Simulation summary

Ni5Pd4Fe2Mn (space group Pmm2), -1.2% biaxial strain in the (100) plane / PBEsol / unit-cell parameter a: 3.734 Å / lattice parameter b: 3.646 Å / c-axis length: 10.71 Å / volumetric mass density: 10.09 g cm⁻³ / average nearest-neighbour interatomic distance: 2.498 Å / smallest first-neighbour distance of manganese: 2.556 Å
Ni12Fe4La7 (space group I-42m) / PBE / unit-cell parameter a: 7.331 Å / c-axis length: 14.76 Å
Al5B2P7 (space group Imm2), +1.5% biaxial strain in the (001) plane / PBEsol / unit-cell parameter a: 3.686 Å / lattice parameter b: 26.11 Å / c-axis length: 5.210 Å / volumetric mass density: 2.473 g cm⁻³ / average nearest-neighbour interatomic distance: 2.189 Å / smallest first-neighbour distance of boron: 2.001 Å
GaAlSc2N4 (space group P3m1), -1.2% uniaxial strain along [1-100] / PBEsol / unit-cell parameter a: 3.315 Å / c-axis length: 31.24 Å / volumetric mass density: 4.035 g cm⁻³ / average nearest-neighbour interatomic distance: 1.958 Å / smallest first-neighbour distance of gallium: 1.949 Å / maximum first-shell Ga–neighbour separation r_max: 2.002 Å
trigonal tellurium (space group P3121), -3% biaxial strain in the (0001) plane / PBE+D3(BJ) / unit-cell parameter a: 4.168 Å / c-axis length: 6.098 Å / volumetric mass density: 6.930 g cm⁻³ / average nearest-neighbour interatomic distance: 2.950 Å / smallest first-neighbour distance of tellurium: 2.950 Å / maximum first-shell Te–neighbour separation r_max: 2.950 Å; vs expt.: unstrained Te (hexagonal-rhombohedral, P3121): density 6.25 g/cm³; unstrained Te (trigonal (A8), P3121): a = 4.457, c = 5.927 Å
Ga2CS (space group R3m), -2% uniaxial strain along [0001] / PBE / unit-cell parameter a: 3.520 Å / c-axis length: 18.27 Å / volumetric mass density: 4.662 g cm⁻³ / average nearest-neighbour interatomic distance: 2.079 Å / smallest first-neighbour distance of gallium: 1.953 Å / maximum first-shell Ga–neighbour separation r_max: 2.062 Å
Sn2CaMg2S5 (space group I4/mmm) / PBE / unit-cell parameter a: 3.994 Å / c-axis length: 27.76 Å / volumetric mass density: 3.648 g cm⁻³ / average nearest-neighbour interatomic distance: 2.657 Å
Ga2TeSe (space group R3m), +0.75% uniaxial strain along [1-100] / PBE+D3(BJ) / unit-cell parameter a: 3.959 Å / c-axis length: 24.25 Å / volumetric mass density: 5.261 g cm⁻³ / average nearest-neighbour interatomic distance: 2.513 Å / smallest first-neighbour distance of tellurium: 2.637 Å / maximum first-shell Te–neighbour separation r_max: 2.641 Å
rhombohedral AlBiO3 (space group R3c) / PBEsol / unit-cell parameter a: 5.374 Å / c-axis length: 13.30 Å / volumetric mass density: 8.507 g cm⁻³ / average nearest-neighbour interatomic distance: 1.974 Å; vs expt.: a = 5.375, c = 13.391 Å (powder), density 8.201 g/cm³ (perovskite, from unit-cell volume)
Ta6O (space group C2/m), -3% biaxial strain in the (001) plane / PBEsol / unit-cell parameter a: 4.704 Å / lattice parameter b: 9.303 Å / c-axis length: 4.996 Å / volumetric mass density: 16.82 g cm⁻³ / average nearest-neighbour interatomic distance: 2.146 Å / smallest first-neighbour distance of tantalum: 2.052 Å
PrEu4B3O10 (space group Cm) / PBE+U / unit-cell parameter a: 8.512 Å / lattice parameter b: 16.79 Å / c-axis length: 3.822 Å / lattice parameter β (conventional cell): 101.9 °
PbZnHgTe3 (space group Imm2) / PBEsol / unit-cell parameter a: 4.525 Å / lattice parameter b: 4.556 Å / c-axis length: 20.71 Å / volumetric mass density: 6.659 g cm⁻³ / average nearest-neighbour interatomic distance: 2.785 Å